DFT results

Te in P3221, no. 154 by TASK -> computed lowest direct band-gap energy E_dir 1.268 eV [measured: Te (hexagonal, P3121): band gap = 0.33 eV]
LiBS2 in R3m, no. 160, at a pressure of 6 GPa by PBE -> electron band mass 0.45 m₀
InAuP2 in P-4m2, no. 115 by SCAN -> V/N 22.1 Å³ per atom
GaIn2N3 in Cmcm, no. 63 by PET-MAD-S 1.6 (machine-learned potential) (remark: doubtful: it includes the strain energy of another functional's geometry) -> formation energy per atom -0.12 eV atom⁻¹
FeCoPtNi in Pmmm, no. 47, (010) biaxial strain, ε = -1.6% by PET-OMat-S (machine-learned potential) -> elastic strain energy 4.779 meV/atom, average in-plane stress (σxx + σyy)/2 (tensile > 0) -3.949 GPa
Chevrel phase Mo6CaS8, uniaxial [0001] strain of +1.6% by revPBE -> computed band gap Eg 0.00 eV [measured: unstrained Mo6CaS8 (Chevrel phase, R-3): band gap = 0 eV (a metal, no gap)]
GeCSn6 in Cm, no. 8 by PET-OMat-S (machine-learned potential) -> V/N 29.3 Å³ per atom
ordered MoS1.25Te0.75 in Pm, no. 6 by vdW-DF-cx -> computed lowest direct band-gap energy E_dir 0.986 eV
Ta2Nb3CN4 in Amm2 by PET-OMat-S (machine-learned potential) -> Voigt–Reuss–Hill shear modulus 201.4 GPa, VRH Young's modulus 497.9 GPa, Hill-averaged Poisson ratio 0.236, vL (polycrystal) 7.437 km/s, transverse sound velocity vt of the polycrystalline aggregate 4.371 km/s, θD from the mean sound velocity 645.4 K
EuIn2Si2 in P4mm, no. 99, in the CaIn2Si2 lattice by PBEsol -> mean nearest-neighbour distance 2.789 Å, mean Eu-site bond distance (CN = 9) 3.235 Å
MnCoPtNi in Pmm2, no. 25 by PBEsol (remark: doubtful) -> magnetic moment 1.33 μ_B/atom
PdPtS2 in Pmmm, no. 47, ordered Pmmm structure with 67% unlike-atom pairs by LAK -> computed band gap Eg 0.34 eV
ordered Sn0.125Si0.375Ge0.5 in P-43m, no. 215 by LDA -> lowest ω_opt(Γ) (< 0 if imaginary) 69.73 cm-1
CdNiTiTe4, sheet, +0.5% biaxial strain in its plane by PBEsol -> magnetic moment 0.00 μ_B/atom
FeSi-type RuSi in P213, no. 198, (001) biaxial strain, ε = -2.25% by PBE -> elastic strain energy 12.76 meV/atom, average in-plane stress (σxx + σyy)/2 (tensile > 0) -6.843 GPa
MgTaNbO6 in P-421m, -2.4% uniaxial strain along [001] by r2SCAN -> V/N 11.3 Å³ per atom
berlinite-type GaPO4, (0001) biaxial strain, ε = +1.5% by PBE -> V/N 13.9 Å³ per atom [measured: unstrained GaPO4 (P3121): volume = 12.60 Å³/atom (173 K, diffraction)]
MgHfS3 in P4mm, no. 99 by PBEsol (remark: doubtful) -> hole effective mass (harmonic mean over directions) 0.734 m₀
Tl2TeCl6 in Fm-3m, no. 225, uniaxial [001] strain of -1% by PBEsol -> electron band mass 0.43 m₀
ordered Cd0.125Zn0.875Te in R3m, no. 160 by PET-OMAD-S (machine-learned potential) -> V/N 28.7 Å³ per atom
MoSSe in P-6m2, no. 187 by PBE+D3(BJ) -> volumetric mass density 6.212 g/cm3, mean nearest-neighbour distance 2.464 Å, unit-cell parameter a 3.210 Å, mean Mo-site bond distance (CN = 6) 2.464 Å
Ti2TaNbAl12 in Pmmm, no. 47, uniaxial [100] strain of +1% by r2SCAN -> maximum distance from Al to its first-shell neighbors 2.893 Å, avg. transverse strain εT -0.238 %
NbWS4, atomically thin sheet by PBEsol -> mean nearest-neighbour distance 2.411 Å, distance between the outermost atomic planes 3.130 Å, unit-cell parameter a 3.231 Å, cell length b 5.611 Å, mean S-site bond distance (CN = 3) 2.427 Å
ZrSeTe, atomically thin sheet, both in-plane lattice constants changed by +1% by LDA -> elastic strain energy 1.155 meV/atom, average in-plane stress σ2D (+ tensile, − compressive) 0.632 N/m